Computed values

* Tl<sub>3</sub>AgNa<sub>2</sub>S<sub>6</sub> (C2/m), +1.5% biaxial strain parallel to (001): HSE06 lattice parameter a 6.914 Å, b 11.75 Å, length of lattice vector c 6.906 Å, ρ 5.997 g/cm^3, average nearest-neighbor distance ⟨d<sub>NN</sub>⟩ 2.697 Å, min. Na–1NN distance 2.844 Å
* CH<sub>4</sub>N<sub>2</sub>O (Pnma), under 6 GPa: HSE06+D3 lattice parameter a 6.499 Å, length of lattice vector c 4.561 Å, ρ 1.895 g/cm^3, average nearest-neighbor distance ⟨d<sub>NN</sub>⟩ 1.074 Å, min. C–1NN distance 1.262 Å, distance from C to its farthest first-shell neighbor 1.335 Å
* KBiHf2O6 (Amm2): r2SCAN lattice parameter a 8.236 Å, b 5.765 Å, length of lattice vector c 5.904 Å, ρ 8.306 g/cm^3, average nearest-neighbor distance ⟨d<sub>NN</sub>⟩ 2.129 Å
* Pt3Ir2Co5 (P3m1), +2.25% biaxial strain in the (0001) plane: r2SCAN lattice parameter a 2.737 Å, length of lattice vector c 20.88 Å, ρ 15.50 g/cm^3, average nearest-neighbor distance ⟨d<sub>NN</sub>⟩ 2.542 Å, min. Ir–1NN distance 2.598 Å, distance from Ir to its farthest first-shell neighbor 2.809 Å
* MoNb<sub>2</sub>O<sub>8</sub> (C2/m): r2SCAN lattice parameter a 20.67 Å, b 3.795 Å, length of lattice vector c 3.876 Å, ρ 4.476 g/cm^3, average nearest-neighbor distance ⟨d<sub>NN</sub>⟩ 1.882 Å, β (conventional cell) 90.31 deg
* C<sub>5</sub>H<sub>5</sub>NTe<sub>3</sub> (P-1), -1.2% biaxial strain parallel to (001): r2SCAN+D3(BJ) lattice parameter a 4.412 Å, b 7.122 Å, length of lattice vector c 13.64 Å, ρ 3.739 g/cm^3, average nearest-neighbor distance ⟨d<sub>NN</sub>⟩ 1.398 Å, min. C–1NN distance 1.086 Å
* CeRuAsO (P4/nmm): PBEsol lattice parameter a 4.056 Å, length of lattice vector c 7.912 Å, ρ 8.472 g/cm^3, average nearest-neighbor distance ⟨d<sub>NN</sub>⟩ 2.371 Å; vs experiment: a = 4.096 Å
* Ga<sub>5</sub>NiSc (P4/mmm): PBEsol lattice parameter a 4.119 Å, length of lattice vector c 6.495 Å, ρ 6.815 g/cm^3, average nearest-neighbor distance ⟨d<sub>NN</sub>⟩ 2.551 Å
* C15 Cr<sub>2</sub>Nb (Fd-3m): r2SCAN lattice parameter a 6.897 Å, ρ 7.972 g/cm^3, average nearest-neighbor distance ⟨d<sub>NN</sub>⟩ 2.579 Å, min. Cr–1NN distance 2.439 Å, distance from Cr to its farthest first-shell neighbor 2.439 Å; vs experiment: a = 6.99 Å, density = 7.7 g/cm³
* RhIr<sub>2</sub>Se<sub>8</sub> (P-1): r2SCAN (remark: doubtful: a label or description may not fit the structure that was computed) lattice parameter a 6.014 Å, b 6.016 Å
* NiSc<sub>5</sub>Mg<sub>4</sub> (P4/mmm): r2SCAN lattice parameter a 3.222 Å, length of lattice vector c 21.05 Å, ρ 2.892 g/cm^3, average nearest-neighbor distance ⟨d<sub>NN</sub>⟩ 3.049 Å, min. Sc–1NN distance 2.723 Å, distance from Sc to its farthest first-shell neighbor 3.253 Å
* HfMg<sub>2</sub>GeO<sub>6</sub> (R3): HSE06 lattice parameter a 5.123 Å, length of lattice vector c 13.81 Å, ρ 6.278 g/cm^3, average nearest-neighbor distance ⟨d<sub>NN</sub>⟩ 1.949 Å, min. O–1NN distance 1.862 Å, distance from O to its farthest first-shell neighbor 2.190 Å
* VTi<sub>4</sub>N<sub>4</sub> (I4/m): r2SCAN lattice parameter a 6.564 Å, length of lattice vector c 4.250 Å, ρ 5.413 g/cm^3, average nearest-neighbor distance ⟨d<sub>NN</sub>⟩ 2.028 Å
* Ge<sub>2</sub>SSe (Pmn2<sub>1</sub>): r2SCAN+rVV10 lattice parameter a 3.706 Å, b 10.74 Å, length of lattice vector c 4.486 Å, ρ 4.769 g/cm^3, average nearest-neighbor distance ⟨d<sub>NN</sub>⟩ 2.481 Å
* NaBiTi2O6 (C2/m): HSE06 lattice parameter a 10.80 Å, b 5.403 Å, length of lattice vector c 5.645 Å, ρ 4.596 g/cm^3, average nearest-neighbor distance ⟨d<sub>NN</sub>⟩ 1.930 Å, β (conventional cell) 111.7 deg; vs experiment: Na0.5Bi0.5TiO3 (alloy, rhombohedral perovskite, R3c): density = 6.01 g/cm³ (ceramic, X-ray density, powder XRD Rietveld)
* PtNbS<sub>2</sub>Se<sub>2</sub> (Pm): r2SCAN+D3(BJ) lattice parameter a 5.923 Å, b 3.513 Å, length of lattice vector c 5.931 Å, ρ 6.865 g/cm^3, average nearest-neighbor distance ⟨d<sub>NN</sub>⟩ 2.456 Å, β (conventional cell) 90.99 deg